Simulation summary

HSE06 hybrid DFT predicts that litharge (lead(II) oxide) has a calculated band gap of 1.9 eV. Measurements on it find a band gap of 1.9 eV (tetragonal, indirect). GGA-PBE gives monoclinic ordered PdGe₀.₅Si₀.₅ (#4) (+3% biaxial strain in the (100) plane) a calculated band gap of 0.0 eV. GGA-PBEsol predicts that tetragonal Pr₂AuO₄ (#139) (on the lattice of La2AuO4) has a calculated band gap of 0.0 eV. HSE06@PBE predicts that GaAl3O6 (R3) (+2.4% biaxial strain in the (0001) plane, other dimensions held) has a calculated band gap of 5.6 eV. In experiments on GaAl3O6 (alloy, R-3c), the band gap is 7.88 eV (film, XPS energy-loss onset).